First-principles data

| Compound | Space group | System | Method | E_vac − E_VBM [eV] | experiment |
|---|---|---|---|---|---|
| ordered Mg0.125Zn0.875O | No. 8 | (021) surface plane, outermost layer Zn4O4, subsurface MgZn3O4, from the bulk band edges | HSE06 hybrid DFT | 7.1 | - |
| AgInSeS | No. 24 | (011) surface plane, outermost layer Ag, subsurface Se, from the bulk band edges | HSE06 hybrid DFT | 6.0 | - |
| C3H9F6N3O2V2 | No. 17 | (110) surface plane, outermost layer HF, subsurface HF and H2F, from the bulk band edges | HSE06 hybrid DFT | 7.4 | - |
| BaSn2S5 | Pccn | (010) surface, ending in half a plane of BaS over S, from the bulk band edges | HSE06 hybrid DFT | 5.8 | - |
| C8H4ClN2OTl | No. 14 | (011) surface plane, outermost layer N (out of ON), subsurface half a plane of C, TlCl, O, O (out of ON) and C, from the bulk band edges | r2SCAN+rVV10 | 5.2 | - |
| strontium rhodium oxide Sr4RhO6 | No. 167 | (02-21) surface plane, outermost layer O, subsurface Sr2O (out of Sr2O2) and O, from the bulk band edges | HSE06 hybrid DFT | 3.9 | - |
| perovskite strontium tin oxide | No. 62 | (010) surface plane, outermost layer SrO, subsurface O, from the bulk band edges | r2SCAN meta-GGA | 4.4 | SrSnO3 (Pnma): ionisation energy = 7.923 eV (film, 11 nm, in situ UPS) |
| Li2Cu2TeO6 | No. 12 | (10-1) surface plane, outermost layer O, subsurface 2 O, from the bulk band edges | r2SCAN meta-GGA | 6.1 | - |